monoclinic BaGa4O7 (C2/c, #15), hafnium incorporated on the gallium sublattice (Hf_Ga)
functional: a hydrogen-like model (on r²SCAN's band mass)
remark: a hydrogen-like estimate
deepest defect energy level above the VBM or below the CBM, whichever is closer (DFT-HSE06): 0.06 eV
Hf donor level below the conduction band minimum (HSE06): 0.06 eV

cubic PrPd3S4 (Pm-3n, #223)
functional: r2SCAN meta-GGA
compression modulus: 111 GPa

cubic HfNb3C4 (Pm-3m, #221), Cl as a dilute alloying solute
functional: r2SCAN meta-GGA
heat of solution of chlorine on the carbon sublattice: 0.70 eV
solution energy of Cl on the C site at saturation: 2.78 eV
misfit volume of substitutional chlorine on the carbon sublattice: 13.9 Å³

trigonal NiCuBi2 (P-3m1, #164), (02-21) face, nonmagnetic calculation
functional: r2SCAN meta-GGA
work function Φ: 4.2 eV

TbRhSb (Pnma)
functional: r²SCAN+rVV10
remark: 4f moments left out
net magnetic moment μ: 0.0 Bohr magnetons per atom

Sc23MoSe24S24 (P1)
functional: HSEsol
remark: the magnetic order is undecided
net magnetic moment μ: 0.0 Bohr magnetons per atom

CuHg2AlTe4 (I-4)
functional: HSE06 hybrid DFT
calculated Eg^dir: 1.02 eV

BaNi5B2 (Immm)
functional: r2SCAN meta-GGA
E_f: -0.1 eV per atom

cubic Cs2KSbBr6 (Fm-3m, #225), (331) face
functional: r²SCAN+rVV10
surface formation energy: 0.2 J/m²

orthorhombic Ba4Cu2O7 (Cmmm, #65)
functional: r2SCAN meta-GGA
V/N: 19 Å3/atom

velikite (Cu2HgSnS4)
functional: r²SCANh
net magnetic moment μ: 0.0 Bohr magnetons per atom

tetragonal AgMg2GaSe4 (I-42m, #121)
functional: an optimally tuned hybrid (PBE-based, with a spin-orbit correction)
calculated Eg^dir − Eg (optimally tuned hybrid): 0.00 eV

tetragonal La3Ni2Si2N3 (I4/mmm, #139), neutral nitrogen vacancy (V_N), under nitrogen-rich conditions
functional: DFT (PBEsol)
energy of formation: 2.2 eV

Ti4SnO10 (P-1), gap: HSE06, wavelength: 589, thickness: 500
functional: r²SCAN+rVV10 with independent particles and HSE06's gap, at 589 nm
real part of the refractive index at 589 nm (provided the direct gap exceeds the photon energy): 2.42
birefringence Δn at 589 nm for a photon energy below the direct gap: 0.196

triclinic AgZn3InS5 (P1, #1)
functional: HSE06 hybrid DFT
calculated Eg^dir: 2.44 eV

rhombohedral P4N3Cl11 (R3, #146)
functional: r²SCAN+rVV10
density: 2.01 g/cm^3
energy above the convex hull of competing phases: 18 meV/atom
cohesive energy (E_coh): 3.15 eV per atom

beta-Al2TiO5, beryllium incorporated on the aluminum sublattice (Be_Al)
functional: the study of a defect (r²SCAN, against HSE06's band edges, with one trapped carrier's self-interaction removed)
formation energy of the dopant with the Fermi level at midgap: 1.53 eV

ScGa (Pm-3m)
functional: HSE06 hybrid DFT
calculated band-gap energy: 0.0 eV

La3Sn (Pm-3m)
functional: r2SCAN meta-GGA
V/N: 32 Å3/atom
experiment: volume 33.65 Å³/atom (diffraction)

full-Heusler LiPd2Ge, (221) face
functional: r2SCAN meta-GGA
work function Φ: 3.8 eV

rhombohedral Sr2Rh3Zn (R-3m, #166), (10-11) face, slab: large
functional: r2SCAN meta-GGA
sulfur adsorption energy calculated with the r²SCAN functional: -2.845 eV

tetragonal Nb4Ni5Sn5 (I-4, #82), (231) face, nonmagnetic calculation
functional: r2SCAN meta-GGA
remark: may be polar
surface formation energy: 1.9 J/m²

monoclinic FeZn6 (C2/m, #12)
functional: r2SCAN meta-GGA
compression modulus: 89 GPa

rhombohedral SmGeO (R-3m, #166)
functional: HSE06 hybrid DFT
remark: 4f levels left out
calculated band-gap energy: 1.2 eV